{"formula": "cubic SrSc2O4 (strontium scandate)", "sg": "#227", "xc": "DFT-r2SCAN", "3d orbital population per Sc atom (occupied states)": 1.2, "DOS-weighted average of E − E_VBM over occupied Sc 3d states [eV]": -2.09, "2p orbital population per O atom (occupied states)": 5.1, "DOS-weighted average of E − E_VBM over occupied O 2p states [eV]": -1.57}
{"formula": "Sr2Ca2Mn3TiO12", "sg": "Pm", "xc": "r2SCAN+U", "incompressibility [GPa]": 188}
{"formula": "tetragonal Y-Au-Ga-Al compound Y2Au3Ga4Al", "sg": "#115", "xc": "DFT-r2SCAN", "calculated Eg (with SOC) [eV]": 0.00}
{"formula": "orthorhombic CuInSb2S5", "sg": "#36", "xc": "r2SCAN + spin-orbit coupling", "hole-band spin splitting [meV]": 0.00, "k-linear spin-splitting coefficient of the valence band [eV Å]": 0.11, "conduction-band spin splitting [meV]": 0.00, "conduction-band spin-splitting coefficient α [eV Å]": 0.14}
{"formula": "Sc3In", "sg": "Pm-3m", "xc": "DFT-r2SCAN", "ratio of absorption cross-section to particle volume for a small sphere suspended in water at wavelengths of 400 to 700 nm [μm²/μm³]": 24, "ratio of absorption cross-section to particle volume for a small sphere suspended in water at wavelengths of 700 to 1350 nm [μm²/μm³]": 5.5}
{"formula": "triclinic C16H24Mn3N22O10", "sg": "#2", "xc": "r2SCAN+rVV10", "atomic volume [Å^3/atom]": 9.7}
{"formula": "Ba4Fe2S4I5", "sg": "I4/m", "xc": "r2SCAN+rVV10", "atomic volume [Å^3/atom]": 32.5, "observed": "volume 32.34 Å³/atom (153 K, diffraction)"}
{"formula": "tetragonal Sc2MgTiN (scandium magnesium titanium nitride)", "sg": "#123", "xc": "DFT-r2SCAN", "imaginary part of the interband dielectric function at 3 eV": 14, "imaginary part of the interband dielectric function at 5 eV": 7.6}